First-principles data

When the molybdenum selenide Mo9Se11 (space group P63/m) is calculated with r2SCAN, the magnetic moment is 0.0 μB per atom.
When the Hf-Sn compound Hf2Sn (space group Pnma) is calculated with r2SCAN, the volume is 22 Å³ per atom.
We ran r2SCAN+rVV10 on CeZrIn6 (space group P4/mmm) (remark: the magnetic order is undecided) and found that its magnetic moment is 0.0 μB per atom.
We ran PBEsol on Zr6C3O2 (space group C2/m) and found that its magnetic moment is 0.0 μB per atom.
When Ca2Cu2Ge3 (space group Cmcm) is calculated with r2SCAN, the formation energy is -0.5 eV per atom.
When a (001) slab of aluminum tin oxide AlSn15O32 (space group Fmmm) is calculated with PBEsol, the surface energy is 1.1 J/m².
We ran r2SCANh on Al3Ga28SbO48 (space group P1) and found that its volume is 10 Å³ per atom.
We ran the study of doping limits (r2SCAN+rVV10, against HSE06's band edges) on CdBiS2Br (space group C2/m) and found that its n-type doping limit below the conduction-band bottom is 0.58 eV and its p-type doping limit above the valence-band top is 0.88 eV.
Experimentally, Mn2Ga2S5 (P-3m1) has a smallest direct gap of 1.92 eV (powder, diffuse reflectance). When Mn2Ga2S5 (space group P-3m1) is calculated with r2SCAN+rVV10, the calculated least direct gap is 0.81 eV.
We ran HSE06 on Sn2OF5 (space group C2/m) and found that its formation energy is -2.4 eV per atom.
When a (010) slab of scandium zirconium nitride Sc3Zr2N5 (space group Immm) is calculated with r2SCAN, the surface energy is 1.5 J/m².
We ran r2SCAN on Sn12AgSi16P3 (space group P1) and found that its shear modulus is 40 GPa and its Young's modulus is 100 GPa.
We ran HSE06 on the calcium chromium nitride Ca3CrN4 (space group Pmn21) and found that its formation energy is -0.8 eV per atom.
We ran B3LYP on BaTa2O6 (space group P-31m) and found that its magnetic moment is 0.0 μB per atom.
When a (12-30) slab of Ag-Au-In compound Ag3Au3In (space group P63/m) is calculated with r2SCAN, the work function is 4.7 eV.
We ran r2SCAN on strontium cerium oxide (space group R-3) and found that its magnetic moment is 0.0 μB per atom.
When a (010) slab of lanthanum mercury oxide La3HgO2 (space group Immm) is calculated with r2SCAN, the surface energy is 0.7 J/m².
We ran r2SCAN on CaCuSb (space group P63/mmc) and found that its bulk modulus is 58 GPa.
When the calcium cadmium phosphide CaCd2P2 (space group P-3m1) is calculated with the study of doping limits (r2SCAN, against HSE06's band edges), the n-type doping limit below the conduction-band bottom is 0.32 eV and the p-type doping limit above the valence-band top is -0.52 eV.
We ran r2SCAN on a (101) slab of Ba-Pd compound Ba6Pd (space group Pnma) and found that its work function is 2.3 eV.
We ran r2SCAN+rVV10 on the gamma titanium monoaluminide (100) surface and found that its surface energy is 2.3 J/m².
We ran the study of a defect (r2SCAN+rVV10, against HSE06's band edges) on In on Si's site in AgCuCdSiTe4 (space group I-4) and found that its defect's formation energy in mid-gap, under the growth that favours it is 0.36 eV.
We ran r2SCAN on a (31-2) slab of yttrium carbide Y8C5 (space group C2/m) and found that its surface energy is 0.9 J/m².
When the zinc indium tin oxide ZnIn2SnO6 (space group Ibca) (ion: O, by: vacancy, directions: 3) is calculated with HSE06 (on a learned potential's structures, which DFT didn't relax again where its forces were small, with any size correction from that potential's own relaxations, and in HSE06's lattice) (remark: here with no correction for the supercell's size), the migration barrier for O by vacancies in all three directions, by HSE06 is 1.15 eV.